We ran LDA on Ti₂Sn [P6₃/mmc] (+2.4% equibiaxial strain in (101̄0)) and found that its mean atomic volume is 17.7 Å³ per atom. Experimentally, unstrained Ti2Sn (P63/mmc) has a volume of 17.81 Å³/atom (diffraction).

When Cs₂CaZn₂S₄ [C2/m] (under uniaxial strain of +2% in the [010] direction) is calculated with PBEsol, the mean atomic volume is 25.9 Å³ per atom.

We ran rev-vdW-DF2 on ZrVI₆ [P3̄1m] and found that its E_form is -1.09 eV/atom.

When YAuSi [P6₃/mmc] is calculated with r2SCAN, the mean atomic volume is 20.7 Å³ per atom. Experimentally, YAuSi (P63mc) has a volume of 20.03 Å³/atom (diffraction).

We ran PBEsol on YOF [P63/mmc] and found that its effective mass of electrons is 0.53 m_e.

When Fe5RhPt2 [I4/mmm] is calculated with LDA, the magnetic moment per atom is 1.58 μB per atom.

We ran r2SCAN+rVV10 on TaV₂Si₆ [C222] (+3% biaxial (001) strain at constant perpendicular cell length) and found that its average DOS within approximately ±0.2 eV of the Fermi level is 0.425 states/eV per atom.

When W₃S₂Se₄ [P3m1] is calculated with r2SCAN+D3(BJ), the mean atomic volume is 20.2 Å³ per atom.

When Hf₃Co₆B₃Si₂Ge [Fmm2] (-0.75% equibiaxial strain in (001)) is calculated with r2SCAN, the unit cell dimension a is 5.041 angstrom, the cell parameter along the b axis is 15.13 angstrom, the unit cell dimension c is 9.099 angstrom, the ρ is 10.05 g/cm3, the mean nearest-neighbour (NN) spacing is 2.202 angstrom and the d_min(Hf–first shell) is 2.675 angstrom.

When Ni4SiGe3 [Pm] (+3% biaxial strain in the (010) plane) is calculated with PBEsol (remark: doubtful), the strain-induced change in total energy is 9.451 meV/atom.

We ran HSE06 on Na₂TlInCl₄ [Imma] (lattice parameters set to Na₂TlInBr₄ values) and found that its mean nearest-neighbour (NN) spacing is 3.122 angstrom and its average nearest-neighbor distance at the 6-coordinate Cl site is 3.192 angstrom.

We ran PBEsol on Mg3Y2Lu2Co2 [C2/m] (C2/m order with 42% unlike pairs) and found that its mean atomic volume is 22.3 Å³ per atom.

When Mg2GeO4 [Fd-3m] (at 10 GPa) is calculated with rigid-ion Morse (force field), the mean atomic volume is 9.8 Å³ per atom. As measured, Mg2GeO4 (Fd-3m) at ambient pressure has a volume of 10.01 Å³/atom (diffraction).

When Sc₆RuTe₂ [P6̄2m] (under uniaxial strain of -2.25% in the [11̄00] direction) is calculated with MACE-MPA-0 (machine-learned potential), the mean atomic volume is 22.3 Å³ per atom.

We ran r2SCAN on MoWCoNi₂Si₄ [C2] (ordered C2 structure with 0% unlike-atom pairs) and found that its E_form is -0.07 eV/atom.

When Hf₂TaGe₂ [P4/mbm] is calculated with HSE06, the mean atomic volume is 17.9 Å³ per atom.

We ran r2SCAN on Ca₃MgZn₂N₂As₂ [Pm] and found that its directional harmonic mean hole mass ⟨1/m_h*⟩⁻¹ is 0.216 m_e and its median ħω of optical transitions is 4.198 eV.

We ran DD-PBE0 on Cs₂PdHgBr₆ [I4/mmm] (under uniaxial strain of -2% in the [100] direction) and found that its theoretical smallest direct gap is 2.483 eV.

When PbSnS₂ [Amm2] (-1% equibiaxial strain in (001)) is calculated with rVV10, the mean atomic volume is 25.4 Å³ per atom.

When Pb₅GeO₈ [P1̄] is calculated with rev-vdW-DF2 (remark: doubtful), the directional harmonic mean hole mass ⟨1/m_h*⟩⁻¹ is 1.987 m_e.

We ran HSE06 on a free-standing 2D crystal of AmOI (remark: doubtful) and found that its theoretical bandgap is 2.13 eV.

When ordered NbTiRuAl₀.₇₅Ga₀.₂₅ [P4̄3m] is calculated with r2SCAN, the mean atomic volume is 15.6 Å³ per atom.

We ran MACE-MPA-0 (machine-learned potential) on Cs₂YbBrCl₃ [Cmmm] and found that its mean atomic volume is 38.0 Å³ per atom.

We ran HSE06+D3 on C₆H₁₀N₂O₄ [Ibam] and found that its theoretical smallest direct gap is 2.502 eV.

When Nb2SeS [Cm] is calculated with LAK, the average DOS within approximately ±0.4 eV of the Fermi level is 0.596 states/eV per atom.

We ran r2SCAN on NaFeH₃ [P6₃/mmc] (up-up-down-down spin configuration) and found that its magnetic moment per atom is 0.00 μB per atom.

When Mg6Ni2Ag [P-3m1] (on the lattice of Mg6Ir2Ag) is calculated with r2SCAN, the average DOS within approximately ±0.2 eV of the Fermi level is 0.444 states/eV per atom.

When Y8AsP3Sb4 [I4/mmm] is calculated with r2SCAN, the mean atomic volume is 26.8 Å³ per atom.

We ran r2SCAN on RuCoNiSi6 [Imm2] (at 3 GPa) and found that its largest Si–ligand distance in the first coordination shell is 2.894 angstrom and its ΔV/V_0 is -1.488 %.

We ran PBEsol+DMFT on Ni₅Ag₃ [Cmmm] and found that its largest long-lived d-shell local moment in the paramagnetic state is 0.450 Bohr magnetons, its highest instantaneous on-site magnetic moment of the d electrons is 1.023 Bohr magnetons and its effective mass enhancement is 3.034.

We ran r2SCAN+rVV10 on Ti₇Cr [I4/mmm] and found that its mean atomic volume is 16.2 Å³ per atom.

We ran r2SCAN-L on Ir₅Si₃ [Cmmm] and found that its theoretical bandgap is 0.00 eV.